When tetragonal Sc4AsPSb2 (space group P4/mmm, #123) is calculated with r2SCAN+SOC, the calculated band gap is 0.00 eV.
We ran SG4 on Ca3Cu4Si2 (space group C2/m) and found that its calculated band gap is 0.00 eV.
We ran hybrid DFT (HSE06) on trigonal AlB2P2Sb (space group P3m1, #156) and found that its calculated band gap is 0.99 eV.
We ran hybrid DFT (HSE06) on the (001) surface of Ti2NbAl9 (space group Immm) (5.7 Å film) and found that its calculated band gap is 0.00 eV.
When the (010) surface of PbCd3S4 (space group Cm) (6.3 Å film) is calculated with hybrid DFT (HSE06), the calculated band gap is 2.53 eV.
We ran DFT (PBEsol) on monoclinic Sc2Y3SiTe5 (space group C2/m, #12) and found that its calculated band gap is 0.00 eV.
We ran DFT (PBEsol) on the (001) surface plane of orthorhombic ScPdSi (scandium palladium silicide) (space group Pnma, #62) (t_film = 14.9 Å) and found that its calculated band gap is 0.00 eV. In the lab, bulk ScPdSi (Pnma) shows a band gap of 0 eV (a metal, no gap).
When the (11-20) surface of CoAg (space group P3m1) (8.1 Å film) is calculated with hybrid DFT (HSE06), the calculated band gap is 0.00 eV.
When the (010) surface of Al2O3 (space group P21/c) (12.0 Å film) is calculated with hybrid DFT (HSE06), the calculated band gap is 5.01 eV. Experiment gives bulk Al2O3 (α, R-3c) a band gap of 8.8 eV (300 K).
We ran rev-vdW-DF2 on a (11-20) film of NiAuSnSb (about 10 Å thick (on the ordered crystal's own axes), with In for the outermost Sn) and found that its calculated band gap is 0.00 eV.
When Zn4Cu3Ag (space group R-3m) is calculated with optPBE-vdW, the calculated band gap is 0.00 eV.
We ran HISS on the (10-10) surface plane of trigonal Mo2C (molybdenum carbide) (space group P-31m, #162) (t_film = 18.0 Å) and found that its calculated band gap is 0.00 eV. Experimentally, bulk MoC0.5 (alloy, β, hexagonal, P63/mmc) has a band gap of 0 eV (a metal, no gap).
We ran hybrid DFT (HSE06) on the (110) surface plane of tetragonal CdSn3Se4 (cadmium tin selenide) (space group P4/mmm, #123) (t_film = 5.9 Å) and found that its calculated band gap is 1.05 eV.
When tetragonal Rh-Pd-Zn compound RhPd4Zn5 (space group P4/mmm, #123) is calculated with HISS, the calculated band gap is 0.00 eV.
When the (100) surface plane of tetragonal Fe-Co-Ni compound Fe2Co2Ni (space group I4mm, #107) (t_film = 3.7 Å) is calculated with PBEsol+DMFT, the calculated band gap is 0.00 eV.
When rhombohedral Ba-Mg-Cu compound BaMgCu2 (space group R-3m, #166) is calculated with HSE12s, the calculated band gap is 0.00 eV.
We ran HSE12s on the (110) surface plane of tetragonal Ru-Pt-Pd compound RuPt5Pd4 (space group P4/mmm, #123) (t_film = 5.8 Å) and found that its calculated band gap is 0.00 eV.
We ran DFT (r2SCAN) on the (100) surface of ZrFe4Si2 (space group P42/mnm) (10.3 Å film) and found that its calculated band gap is 0.00 eV.
We ran r2SCAN+SOC on tetragonal Cu2SiSe4 (space group I-42m, #121) and found that its calculated band gap is 0.00 eV.
When the (110) surface plane of cubic Sc-Rh-Cu-Al compound ScRhCuAl (space group F-43m, #216) (t_film = 6.5 Å) is calculated with PBEsol+DMFT, the calculated band gap is 0.00 eV.
We ran DFT (r2SCAN) on Cd2SiGePAs3 (space group P1) and found that its calculated band gap is 0.86 eV.
When the (010) surface plane of orthorhombic Ba-Cu-Ga compound BaCu2Ga5 (space group Immm, #71) (t_film = 10.6 Å) is calculated with hybrid DFT (HSE06), the calculated band gap is 0.00 eV.
When the (010) surface plane of orthorhombic Ti4Ni2P3 (titanium nickel phosphide) (space group Amm2, #38) (t_film = 21.4 Å) is calculated with hybrid DFT (HSE06), the calculated band gap is 0.00 eV.
When orthorhombic Nb-V-Mo-Mn compound NbV5MoMn (space group Amm2, #38) is calculated with BEEF-vdW, the calculated band gap is 0.00 eV.
We ran HISS on the (110) surface plane of monoclinic Ba3Zn4Ge2 (barium zinc germanide) (space group C2/m, #12) (t_film = 16.5 Å) and found that its calculated band gap is 0.00 eV.
When hexagonal K-Ba-Bi compound KBaBi (space group P63/mmc, #194) is calculated with r2SCAN+SOC, the calculated band gap is 0.23 eV.
When the (11-20) surface of In4P2AsSb (space group P3m1) (6.4 Å film) is calculated with hybrid DFT (HSE06), the calculated band gap is 1.49 eV.
When a (100) film of K2CdGeSe4 (about 8 Å thick (on the ordered crystal's own axes)) is calculated with HISS+SOC, the calculated band gap is 2.79 eV.
When the (11-20) surface plane of hexagonal Ti4AuZnC2 (titanium gold zinc carbide) (space group P-6m2, #187) (t_film = 7.6 Å) is calculated with HISS, the calculated band gap is 0.00 eV.
When the (100) surface plane of orthorhombic Sr3NaSb2H (space group Immm, #71) (t_film = 9.4 Å) is calculated with hybrid DFT (HSE06), the calculated band gap is 0.60 eV.
We ran HSEsol on the (100) surface plane of orthorhombic Cd2BeSeTe2 (space group Imm2, #44) (t_film = 8.4 Å) and found that its calculated band gap is 2.19 eV.
We ran BLYP on the (001) surface of WPd12 (space group Im-3) (7.3 Å film) and found that its calculated band gap is 0.00 eV.